DFT results

rhombohedral InGaAsSb (space group R3m) was studied in DFT-LDA, where its lattice parameter a equals 4.268 Å, its cell parameter along the c axis equals 21.16 Å, its density equals 5.688 g cm⁻³, its average nearest-neighbour interatomic distance equals 2.585 Å, its distance from indium to the closest atom in its first coordination shell equals 2.605 Å and its longest center-to-vertex distance in the In coordination polyhedron equals 2.717 Å. VCo6PO12 (space group P1) was studied in PBE+U, where its lattice parameter a equals 6.595 Å, its b-axis lattice constant equals 6.605 Å and its cell parameter along the c axis equals 6.618 Å. Within DFT (PBEsol), tetragonal Al4PSbAs2 (space group I-4) (+1.6% equibiaxial strain in (001)) is found to have a lattice parameter a of 5.841 Å, a cell parameter along the c axis of 11.28 Å, a density of 3.541 g cm⁻³, an average nearest-neighbour interatomic distance of 2.459 Å, a distance from arsenic to the closest atom in its first coordination shell of 2.464 Å and a longest center-to-vertex distance in the As coordination polyhedron of 2.503 Å. Within rVV10, monoclinic ordered W0.5Mo0.5O3 (space group Pm) is found to have a lattice parameter a of 3.876 Å, a b-axis lattice constant of 3.746 Å, a cell parameter along the c axis of 7.290 Å, a density of 6.062 g cm⁻³, an average nearest-neighbour interatomic distance of 1.791 Å and a conventional unit cell angle β of 103.4 degrees. monoclinic ZrPtS4 (space group C2/m) (+0.8% axial strain in the [001] direction) was studied in rVV10, where its lattice parameter a equals 12.84 Å, its b-axis lattice constant equals 3.651 Å, its cell parameter along the c axis equals 6.077 Å, its density equals 5.340 g cm⁻³, its average nearest-neighbour interatomic distance equals 2.488 Å and its distance from zirconium to the closest atom in its first coordination shell equals 2.576 Å. Tm2CrB2 (space group Pnma) was studied in DFT (PBE), where its lattice parameter a equals 6.785 Å, its b-axis lattice constant equals 5.119 Å and its cell parameter along the c axis equals 10.03 Å. Within DFT (PBE), nisbite (NiSb2) (-1% equibiaxial strain in (010)) is found to have a lattice parameter a of 5.169 Å, a b-axis lattice constant of 6.405 Å, a cell parameter along the c axis of 3.857 Å, a density of 7.861 g cm⁻³, an average nearest-neighbour interatomic distance of 2.554 Å and a distance from nickel to the closest atom in its first coordination shell of 2.554 Å. In experiments on NiSb2 (Pnnm), a = 5.17, b = 6.31, c = 3.83 Å (on the paper's own axes). In experiments on unstrained NiSb2 (marcasite, Pnnm), the density is 8.01 g/cm³ (298 K). A 2D slab of SnPtS4 (uniaxial strain of +1% parallel to the shortest primitive vector) was studied in r2SCAN meta-GGA, where its lattice parameter a equals 3.643 Å, its b-axis lattice constant equals 6.216 Å, its average nearest-neighbour interatomic distance equals 2.427 Å, its height difference Δz between the highest and lowest atoms equals 2.790 Å, its distance from platinum to the closest atom in its first coordination shell equals 2.398 Å and its longest center-to-vertex distance in the Pt coordination polyhedron equals 2.408 Å.